DFT results

According to HSE06@PBE, 6H-SiC (#186) has a calculated lowest direct band-gap energy E_dir of 4.187 eV. In the lab, SiC (cubic, F-43m) shows a smallest direct gap of 6.0 eV (300 K).

At the GW (G0W0@PBE) level, sinoite (Si2N2O) shows a calculated lowest direct band-gap energy E_dir of 7.075 eV.

According to HSE06@PBE, trigonal ordered AlIn0.5Ga0.5O3 (#164) (+0.8% (0001) biaxial strain) has a calculated lowest direct band-gap energy E_dir of 4.106 eV.

At the GW (G0W0@PBEsol) level, cubic SrTiO3 (#221) shows a calculated lowest direct band-gap energy E_dir of 3.653 eV. When SrTiO3 (Pm-3m) is measured, the smallest direct gap is 3.75 eV (perovskite, ellipsometry).

According to AM05, zinc blende Si0.5Ge0.5 (#216) has a calculated lowest direct band-gap energy E_dir of 1.657 eV.

According to GLLB-SC, orthorhombic ordered GaTe0.5S0.5 (#46) (+1.5% (001) biaxial strain) has a calculated lowest direct band-gap energy E_dir of 0.672 eV.

According to HSE06, monoclinic ordered In0.75Al0.25As (#8) has a calculated lowest direct band-gap energy E_dir of 0.981 eV.

According to GW (G0W0@PBE), monoclinic ordered In0.5Ga0.25Al0.25P0.5As0.5 (#6) has a calculated lowest direct band-gap energy E_dir of 1.049 eV.

At the HSE06 level, CdHgSe2 (P3m1) (-4.5% biaxial strain in the (11-20) plane) (remark: doubtful: the step to a band edge, which was taken from another method's bands, may not hold here) shows a calculated lowest direct band-gap energy E_dir of 0.385 eV.

According to PBE, monoclinic ordered Ta0.5Nb0.5VO5 (#6) (at a pressure of 5 GPa) has a calculated lowest direct band-gap energy E_dir of 1.854 eV.

At the HSE06 level, tetragonal ordered Ba0.5Ca0.5TiO3 (#123) (at a pressure of 8 GPa) shows a calculated lowest direct band-gap energy E_dir of 3.670 eV.

According to HSE06@PBE, rhombohedral ordered MgSn0.5Ge0.5O3 (#146) has a calculated lowest direct band-gap energy E_dir of 5.010 eV.

According to PBE, monoclinic YGaSc2Al2N6 (#5) (at a pressure of 2 GPa) has a calculated lowest direct band-gap energy E_dir of 1.828 eV.

According to r2SCAN, monoclinic Ba2SrTi3O9 (#8) (+1% biaxial strain parallel to (001), zero out-of-plane strain) has a calculated lowest direct band-gap energy E_dir of 2.864 eV.

At the PBEsol level, KNbO3 (P4mm) shows a calculated lowest direct band-gap energy E_dir of 2.436 eV.

At the HSEsol level, rhombohedral ordered Ge0.25Si0.75 (#160) shows a calculated lowest direct band-gap energy E_dir of 1.786 eV.

According to PBEsol, monoclinic Sb2O5 (#14) (at a pressure of 5 GPa) has a calculated lowest direct band-gap energy E_dir of 0.577 eV.

At the PBE level, monoclinic ordered WS0.75Se1.25 (#8) (40% unlike-species pairs, Cm ordering) shows a calculated lowest direct band-gap energy E_dir of 1.349 eV.

According to PBEsol, LuNbO4 (P-4m2) (remark: doubtful) has a calculated lowest direct band-gap energy E_dir of 2.129 eV.

According to PBE, orthorhombic LaNbO4 (#26) has a calculated lowest direct band-gap energy E_dir of 2.786 eV. In the lab, LaNbO4 (monoclinic fergusonite, C2/c) shows a band gap of 4.35 eV (powder, UV-vis diffuse reflectance).

According to HSE06, rhombohedral GaSc3O6 (#146) has a calculated lowest direct band-gap energy E_dir of 6.274 eV.

According to HSE06, rhombohedral GaScO3 (#167) has a calculated lowest direct band-gap energy E_dir of 4.969 eV.

According to HSE06@PBE, SnSiO4 (P21) (-1.5% uniaxial strain along [001]) has a calculated lowest direct band-gap energy E_dir of 5.002 eV.

At the r²SCAN+rVV10 level, CdMgSn2O6 (R3) shows a calculated lowest direct band-gap energy E_dir of 2.267 eV.

At the GW (G0W0@PBE) level, cubic CdTe (+1% (110) biaxial strain) shows a calculated lowest direct band-gap energy E_dir of 1.349 eV. Experiment gives unstrained CdTe (cubic, F-43m) a band gap of 1.44 eV (direct).

At the LDA level, MoSSe (P-6m2) shows a calculated lowest direct band-gap energy E_dir of 0.829 eV.

At the PBE0@PBE level, orthorhombic Ba2YInSe5 (#36) (+4.5% biaxial strain parallel to (001), zero out-of-plane strain) shows a calculated lowest direct band-gap energy E_dir of 2.468 eV. In the lab, unstrained Ba2YInSe5 (Cmc21) shows a band gap of 2.31 eV (powder, diffuse reflectance).

According to PBEsol, YAg2AlH8 (I-4) has a calculated lowest direct band-gap energy E_dir of 0.801 eV.

At the HSE06@PBE level, orthorhombic ordered Ga0.4In0.6P (#44) shows a calculated lowest direct band-gap energy E_dir of 1.716 eV.

According to SCAN, tetragonal Sn2ScTaO6 (#123) has a calculated lowest direct band-gap energy E_dir of 1.922 eV.

At the PBE level, Sc4AlN5 (I4/mmm) (remark: doubtful: the gap is so narrow that the bands may be crossed or inverted) shows a calculated lowest direct band-gap energy E_dir of 0.102 eV.

At the PBE level, monoclinic ordered In0.4Ga0.2Al0.4P (#8) (-3% (010) biaxial strain) shows a calculated lowest direct band-gap energy E_dir of 1.581 eV.